DFT results

LiHfIrSn in F4̄3m / r2SCAN / volume 16.6 Å³ per atom
Fe₂Mo in P6₃/mmc, +1.5% biaxial strain in the (11-20) plane / MS2 / magnetic moment 0.67 μB per atom
VAl₂ in I4/mmm / r2SCAN+SOC (remark: not the ground state) / density of states within about 0.2 eV of the Fermi level 0.699 states/eV per atom / largest spin moment on one atom 0.821 μB / largest orbital moment on one atom, in size 0.006 μB
LaMgBi2 in I4/mmm / PBEsol (remark: without LO-TO splitting) / highest zone-center phonon 215 cm⁻¹
MoTiSe₃Te in Cm / rev-vdW-DF2 / formation energy -0.67 eV per atom
CdMgZn3O5 in P1, -1.2% uniaxial strain along [010] / PBEsol / energy relative to the unstrained cell 0.562 meV/atom / uniaxial stress, positive in tension -1.099 GPa
SnSi₄C₅ in Cm / GFN1-xTB (tight binding) (remark: doubtful) / hole mass (harmonic mean over directions) 0.936 m_e
Y₂Ga₄AlInN₈ in Amm2 / HSE06 / onset of strong absorption (10 per μm) 3.724 eV / reflectance at 589 nm 18.03 % / refractive index at 589 nm 2.476 / extinction coefficient at 589 nm 0.000 / refractive index at 193 nm 2.695 / extinction coefficient at 193 nm 1.567
TaSnSe₂ in P6₃/mmc / HISS / density of states within about 0.2 eV of the Fermi level 0.290 states/eV per atom / shear modulus (Hill average) 31.14 GPa / Young's modulus (Hill average) 81.50 GPa / elastic constant C11 150.4 GPa / elastic constant C12 45.20 GPa / elastic constant C13 18.17 GPa
Ta₂Se₃ in P2₁/m, +1.5% biaxial strain in the (001) plane / HSE06 / density of states within about 0.2 eV of the Fermi level 0.273 states/eV per atom / energy relative to the unstrained cell 2.517 meV/atom / mean in-plane stress, positive in tension 1.543 GPa
Ge3Si6C in Imm2 / r2SCAN / density 3.544 g/cm³ / mean distance to the nearest neighbour 2.267 Å / lattice constant a 3.723 Å / lattice constant b 3.769 Å / lattice constant c 26.61 Å / mean distance from the Ge site to its 4 nearest neighbours 2.327 Å
V₂MoS₄Se₂ in P6̄m2 / HSE06 / magnetic moment 0.23 μB per atom
PbCO₃ in Pmmn / r2SCANh / onset of strong absorption (10 per μm) 5.237 eV / reflectance at 589 nm 12.25 % / refractive index at 589 nm 2.077 / extinction coefficient at 589 nm 0.000 / refractive index at 193 nm 2.762 / extinction coefficient at 193 nm 0.801; vs measured: PbCO3 (cerussite, Pnma): refractive index 1.98 (at 589 nm, mean over polarisations)
Ti3SiB in Cmcm / r2SCAN / elastic Debye temperature 557.5 K
CaCrRh₂ in P4/mmm, at 9 GPa / r2SCAN / magnetic moment 0.63 μB per atom
PbSnSeTe in P4mm / r2SCAN / theoretical band gap 0.00 eV
Cs₂CuAuI₆ in I4/mmm / vdW-DF-C09 / formation energy -1.17 eV per atom
Ta4AlW5 in P4/mmm, +2.4% biaxial strain in the (100) plane / EAM (force field) / volume 17.3 Å³ per atom
Ta₂Cr₃Ru in R3̄m / PET-OMat-S (machine-learned potential) / volume 14.2 Å³ per atom
La₄Ti₃O₁₂ in R3̄, -3% biaxial strain in the (11-20) plane / HSE06 / theoretical smallest direct gap 4.262 eV; vs measured: La4Ti3O12 (R-3): optical gap 3.9 eV (at an unstated temperature, from a diffuse-reflectance Tauc plot, on a powder)
GaAlBi₂ in Pmm2, +1.5% biaxial strain in the (001) plane / r2SCAN / theoretical band gap 0.00 eV
ZrTaNbMoS₈ in Pmm2 / HSE06+D3(BJ) / volume 18.6 Å³ per atom
AgNi₂AsO₆ in R3, no spin / MS-B86bl (remark: doubtful: it includes the strain energy of another functional's geometry) / energy relative to the ferromagnetic start 500.9 meV per Ni atom
SiGe4 in R-3m / mBJ / hole mass (harmonic mean over directions) 0.130 m_e